1. LiInO2 (P63/mmc): r2SCAN (remark: doubtful) hole effective mass m<sub>h</sub>* harmonically averaged over directions 1.825 m₀
2. GaAl2InO6 (R3), +2.25% shear strain between [1-100] and [0001]: r2SCAN E<sub>strained</sub> − E<sub>unstrained</sub> 1.533 meV/atom, shear stress τ 2.224 GPa
3. rocksalt SnSe: PET-OMat-S (machine-learned potential) average volume per atom 27.8 Å3/atom [expt.: volume = 27.27 Å³/atom (diffraction)]
4. InAuNiSn (P3m1): MACE-MPA-0 (machine-learned potential) B<sub>0</sub> 83 GPa